Simulation summary

AuAsSe (P2_1/m) (pressure: 6 GPa) was studied in HSE06 hybrid DFT, where its calculated band gap equals 0.0 eV.
Fe2CrSi3 (Cmmm) was studied in HSE12s, where its calculated band gap equals 0.0 eV.
Within HSE06 hybrid DFT, Lu3CaSe4 (Cmmm) (keeping the CaLa3Se4 lattice) is found to have a calculated band gap of 0.0 eV.
Within TASK, TiSeO (P3_1) is found to have a calculated band gap of 2.0 eV.
V5Ru3 (P4/mmm) (+0.75% biaxial strain in the (001) plane) was studied in GGA-PBEsol, where its calculated band gap equals 0.0 eV.
Bi3S4 (R-3m) (+1.6% equibiaxial strain in (0001)) was studied in DFT-LDA, where its calculated band gap equals 0.0 eV.
Within HSE06 hybrid DFT, diyttrium trisulfide (Fddd) is found to have a calculated band gap of 2.7 eV. When Y2S3 (monoclinic, P21/m) is measured, the band gap is 2.58 eV.
Within mBJ, FeSbSe (P2_1/c) is found to have a calculated band gap of 0.7 eV.
MoMnFeGa (P-43m) was studied in GGA-PBEsol, where its calculated band gap equals 0.0 eV.
AgGaO2 (Pna21) was studied in HSE06 hybrid DFT, where its calculated band gap equals 1.8 eV. As measured, it has a band gap of 2.2 eV (powder).
VMnSrBaO6 (F-43m) was studied in TM (remark: doubtful), where its calculated band gap equals 0.0 eV.
SrCuSeF (P4/nmm) (-0.75% biaxial strain in the (001) plane) was studied in HSE06 hybrid DFT, where its calculated band gap equals 2.5 eV. Experimentally, SrCuSeF (P4/nmm) has an optical gap of 2.8 eV (at an unstated temperature, by optical transmission, on a film).
Within r2SCAN meta-GGA, NiTaF6 (P4/mmm) (P4/mmm order with 33% unlike pairs) is found to have a calculated band gap of 0.0 eV.
ordered Cu2Al0.5Ga0.5 (Pmmm) was studied in HSE06 hybrid DFT, where its calculated band gap equals 0.0 eV.
C10H12O8 (P-1) (pressure: 6 GPa) was studied in HSE06+D3(BJ), where its calculated band gap equals 4.5 eV.
TaBiBa2O6 (R-3) (pressure: 2 GPa) was studied in evGW0@PBEsol, where its calculated band gap equals 3.6 eV. In the lab, TaBiBa2O6 (R-3) shows a band gap of 3.2 eV (film, 40 nm, optical absorption).
Within GGA-PBEsol, NaCl-type indium monophosphide (+2.4% axial strain in the [110] direction) is found to have a calculated band gap of 0.0 eV. In the lab, unstrained InP (phase not stated) shows a band gap of 1.35 eV (direct, approximate).
ordered ScTe0.5S0.5 (R-3m) was studied in HISS, where its calculated band gap equals 0.0 eV.
Within rMS-RPBEl, BaAu2SnSeO3 (P1) is found to have a calculated band gap of 1.0 eV.
Within HSE06 hybrid DFT, GaAlAg2STe3 (P1) is found to have a calculated band gap of 1.7 eV.
Within vdW-DF3-opt2, Cd3PCl3 (Pm) (keeping the Cd3AsCl3 lattice) is found to have a calculated band gap of 1.1 eV. Measurements on unstrained Cd3PCl3 (phase not stated) find an optical gap of 2.7 eV (UV-visible absorption).
Al7Sb5As2 (R3m) (pressure: 4.5 GPa) was studied in HSE06 hybrid DFT, where its calculated band gap equals 1.3 eV.
Within WC, Fe3VZr2 (R-3m) (up-up-down magnetic order) is found to have a calculated band gap of 0.0 eV.
wolframite-type InVO4 (P2/c) was studied in PBE0, where its calculated band gap equals 3.8 eV.